DFT results

[GGA-PBEsol] Ga2 Zr3 (P4/mbm): cell volume per atom = 19.4 Å³/atom [experiment: volume 19.94 Å³/atom (diffraction)]
[PET-OMAD-S+D3(BJ) (machine-learned potential)] W2MoSi6 (C222): cell volume per atom = 12.9 Å³/atom
[r²SCAN] Pt6CoPdSi8 (Pm): cell volume per atom = 14.6 Å³/atom
[PET-OMat-S (machine-learned potential)] Ag1 Co2 Cu4 (C2/m): cell volume per atom = 12.5 Å³/atom
[GGA-PBE] Ag2 Mg1 Sc1 (P4/mmm): cell volume per atom = 19.6 Å³/atom
[revPBE] Bi1 Li1 Na1 O6 V1 (R3): cell volume per atom = 13.9 Å³/atom
[GGA-PBE] Au3 Pt3 W2 (P4mm): cell volume per atom = 16.6 Å³/atom
[MACE-MPA-0 (machine-learned potential)] Fe1 Mn1 V2 (P4/mmm): cell volume per atom = 11.8 Å³/atom
[MACE-MPA-0 (machine-learned potential)] Ge1 O16 Si1 Sn6 (Pmmm): cell volume per atom = 11.6 Å³/atom
[PET-OMAD-S (machine-learned potential)] As1 P1 Rb6 (P-6m2): cell volume per atom = 40.4 Å³/atom
[PET-OMAD-S (machine-learned potential)] Al1 As3 Ga2 In1 N1 (Cm): cell volume per atom = 20.6 Å³/atom
[SevenNet-0 (machine-learned potential)] Ag1 Li1 O1 (I4/mmm): cell volume per atom = 13.9 Å³/atom
[PET-MAD-S 1.6 (machine-learned potential)] PdPb2 (I4/mcm): cell volume per atom = 23.6 Å³/atom [experiment: volume 22.95 Å³/atom (diffraction)]
[PET-OMat-S (machine-learned potential)] Al3 Co1 (Pm-3m): cell volume per atom = 13.6 Å³/atom
[MEAM (force field)] Co2 Fe1 Ni2 (C2/m): cell volume per atom = 11.2 Å³/atom
[PET-MAD-S 1.6+D3(BJ) (machine-learned potential)] antimony triselenide (Pnma): cell volume per atom = 27.9 Å³/atom [experiment: volume 26.92 Å³/atom (diffraction)]
[PET-OMat-S (machine-learned potential)] Ag6 Au1 (R-3): cell volume per atom = 17.9 Å³/atom
[GGA-PBEsol] Mg4 O5 Zn1 (C2/m): cell volume per atom = 9.4 Å³/atom
[AM05] Ni3Pb2S2 (R-3m): cell volume per atom = 17.2 Å³/atom [experiment: volume 17.51 Å³/atom (diffraction)]
[MACE-MPA-0 (machine-learned potential)] Au1 Pt3 (C2/c): cell volume per atom = 16.2 Å³/atom
[GGA-PBEsol] zincblende boron phosphide: cell volume per atom = 11.6 Å³/atom [experiment: volume 11.68 Å³/atom (diffraction)]
[MACE-MPA-0 (machine-learned potential)] titanium dioxide (P4₂/nmc): cell volume per atom = 10.5 Å³/atom [experiment: TiO2 (P42/mnm): volume 10.39 Å³/atom (300 K, diffraction)]
[PET-OMat-S+D3(BJ) (machine-learned potential)] SiGe5N8 (Pm): cell volume per atom = 12.1 Å³/atom
[MACE-MPA-0 (machine-learned potential)] Lu1 O8 Si2 Ta1 (I-4m2): cell volume per atom = 11.1 Å³/atom